Calculations on Ni3CrO4(SO4)2 (space group #2) with r2SCAN+rVV10 yield a max. atomic moment of 1.67 Bohr magnetons, a μ_0M of 0.00 T and an E(lowest non-FM order) − E(FM) of -17 meV per magnetic atom.
Calculations on Na2Co5O10 (space group P21/m) with r2SCAN+U+rVV10 yield a max. atomic moment of 1.04 Bohr magnetons, a μ_0M of 0.00 T and an E(lowest non-FM order) − E(FM) of -18 meV per magnetic atom.
With r²SCAN, we obtain for V3Co2B4 (space group Immm) a max. atomic moment of 1.54 Bohr magnetons, a μ_0M of 0.00 T, a Fermi-level spin polarization magnitude of 0.00 % and an E(lowest non-FM order) − E(FM) of -5 meV per magnetic atom.
Calculations on V8MnAl (space group #83) with r²SCAN (remark: the magnetic order is undecided) yield a max. atomic moment of 2.58 Bohr magnetons, a μ_0M of 0.21 T, a Fermi-level spin polarization magnitude of 0.00 % and an E(lowest non-FM order) − E(FM) of -7 meV per magnetic atom.
Calculations on Mn3Fe3OsN7 (space group #146) with r²SCAN (remark: the magnetic order is undecided) yield a max. atomic moment of 3.10 Bohr magnetons, a μ_0M of 0.09 T and a Fermi-level spin polarization magnitude of 5 %.
Measurements on Sr3Ir2O7 (Ccce) find an ordered moment of 0.36 μB (for Ir). With r²SCAN, we obtain for Sr3Ir2O7 (space group #13) a max. atomic moment of 0.35 Bohr magnetons, a μ_0M of 0.00 T and an E(lowest non-FM order) − E(FM) of -3 meV per magnetic atom.
With r²SCAN, we obtain for Cu3NbO6 (space group #206) a max. atomic moment of 0.63 Bohr magnetons.
In experiments on MnO2 (rutile, P42/mnm), the ordered moment is 2.34 μB (for Mn, neutron scattering). Calculations on MnO2 (space group #62) with r2SCAN+U yield a max. atomic moment of 2.70 Bohr magnetons, a μ_0M of 0.00 T and an E(lowest non-FM order) − E(FM) of -11 meV per magnetic atom.
With r²SCAN, we obtain for Gd4Ti3O12 (space group P21/c) (remark: the magnetic order is undecided) a max. atomic moment of 6.85 Bohr magnetons, a μ_0M of 0.00 T and an E(lowest non-FM order) − E(FM) of -1 meV per magnetic atom.
Calculations on NiPd11Zn4 (space group #111) with r²SCAN yield a max. atomic moment of 0.89 Bohr magnetons, a μ_0M of 0.00 T, a Fermi-level spin polarization magnitude of 0.00 % and an E(lowest non-FM order) − E(FM) of -8 meV per magnetic atom.
Calculations on Ac2CoGe (space group #160) with r2SCAN+rVV10 yield a max. atomic moment of 1.14 Bohr magnetons, a μ_0M of 0.07 T, a Fermi-level spin polarization magnitude of 46 % and an E(lowest non-FM order) − E(FM) of 10 meV per magnetic atom.
Calculations on CaNdNiTaO6 (space group P21) with r2SCAN+U (remark: 4f moments left out) yield a max. atomic moment of 1.71 Bohr magnetons, a μ_0M of 0.00 T and an E(lowest non-FM order) − E(FM) of -5 meV per magnetic atom.
Calculations on Bi10MnTe7 (space group #156) with r2SCAN+rVV10 (remark: the magnetic order is undecided) yield a max. atomic moment of 4.50 Bohr magnetons, a μ_0M of 0.10 T, a Fermi-level spin polarization magnitude of 11 % and an E(lowest non-FM order) − E(FM) of 0.0 meV per magnetic atom.
With r2SCAN+rVV10, we obtain for orthorhombic CuGeO3 (space group #51) a max. atomic moment of 0.69 Bohr magnetons, a μ_0M of 0.00 T and an E(lowest non-FM order) − E(FM) of -24 meV per magnetic atom.
With r²SCAN, we obtain for LaFe3Si2 (space group #191) a max. atomic moment of 2.43 Bohr magnetons, a μ_0M of 0.00 T, a Fermi-level spin polarization magnitude of 0.00 % and an E(lowest non-FM order) − E(FM) of -95 meV per magnetic atom.
Calculations on Ni9O10 (space group #2) with r2SCAN+U yield a max. atomic moment of 1.66 Bohr magnetons, a μ_0M of 0.00 T and an E(lowest non-FM order) − E(FM) of -69 meV per magnetic atom.